Calculated properties

## NaInS2 (R-3m)
an optimally tuned hybrid with spin-orbit coupling results
theoretical energy gap: 3.3 eV
experiment: band gap = 2.3 eV

## W$_5$Na$_4$O$_{16}$ (I4/mmm)
r2SCAN results
formation enthalpy: -2.3 eV per atom

## In$_2$BeS$_4$ (I$\bar{4}$2m)
r2SCAN results
crystal density: 3.81 g/cm3

## SnBe$_2$Ir$_5$Gd$_2$ (P4/mbm)
r2SCAN results
site magnetic moment (max.): 7.02 μB
volume magnetization μ$_{0M}$: 1.05 T
absolute value of the spin polarization at E$_F$: 11 %
E(lowest non-FM order) − E(FM): 8 meV per magnetic atom

## MnVMgH$_6$ (P4/nmm)
r2SCAN results
cell volume per atom: 7 Å^3/atom

## AlRaTlF$_6$ (P4/nmm)
r2SCAN results
magnetic moment per atom: 0.0 Bohr magnetons per atom

## Mo (Im-3m)
PBE results
elastic shear modulus: 119 GPa
Young's modulus: 310 GPa
experiment: shear modulus = 125.6 GPa, Young's modulus = 324 GPa (bcc, 298 K)

## Ba$_2$LiNaH$_6$ (R$\bar{3}$m)
r2SCAN results
formation enthalpy: -0.5 eV per atom

## HfTiAl (P63/mmc)
r2SCAN results
crystal density: 7.75 g/cm3
energy of cohesion: 5.22 eV per atom
total density of states (TDOS) at E$_F$: 0.86 per eV per atom

## AlBO3 (C2/c)
HSE06 results
theoretical energy gap: 8.6 eV

## MgPtSi (P21/c)
r2SCAN results
cell volume per atom: 16 Å^3/atom

## Fe$_2$Rb$_3$Br$_2$Cl$_7$ (C2/m), element: Fe
r2SCAN+U+V (U and V by linear response) results
maximum atomic moment m$_{max}$ within r²SCAN+U+V: 4.01 μB

## InAuZr (F$\bar{4}$3m)
PBE results
crystal density: 9.71 g/cm3
energy of cohesion: 4.34 eV per atom

## AuI$_2$Cl (P2$_1$/m)
HSE06 results
theoretical minimum direct band gap: 1.80 eV

## arsenious oxide (As$_2$O$_3$) (C2)
r2SCAN+rVV10 results
crystal density: 3.98 g/cm3
energy of cohesion: 4.22 eV per atom
experiment: As2O3 (phase not stated): density = 3.873 g/cm³ (273 K), cohesive energy = 4.16 eV per atom (heats of formation)

## lithium rubidium molybdate (RbLiMoO$_4$) (Cc)
r2SCAN results
formation enthalpy: -2.3 eV per atom

## LaRbF$_4$ (P4/mmm)
PBEsol results
crystal density: 4.64 g/cm3

## Al$_2$CoZr$_6$ (P$\bar{6}$2m)
r2SCAN results
formation enthalpy: -0.3 eV per atom

## NdCrOS (P4/nmm)
r2SCAN linear response, mean field results
T_N^MFA (linear response): 1838 K

## HgAuCs (P4/nmm)
r2SCAN results
magnetic moment per atom: 0.0 Bohr magnetons per atom

## ZrSb (Fm$\bar{3}$m)
PBE results
formation enthalpy: -0.6 eV per atom

## In$_2$VTi (P4/mmm), no spin
r2SCAN results
crystal density: 7.58 g/cm3
energy of cohesion: 3.59 eV per atom
total density of states (TDOS) at E$_F$: 0.573 per eV per atom

## TiScSi$_2$ (Pbcm)
r2SCAN results
theoretical energy gap: 0.0 eV

## pyrargyrite (Ag3SbS3) (R3c)
r2SCAN results
cell volume per atom: 23 Å^3/atom
experiment: volume = 21.94 Å³/atom (diffraction)